First-principles data

formula, space group, case, measured, method, calculated smallest direct gap [eV]
InGaN2, P-4m2, +2% biaxial strain in the (110) plane, "In0.5Ga0.5N (alloy, wurtzite, P63mc): band gap = 1.75 eV (film, 295 K, optical absorption)", HSE06@PBE, 1.144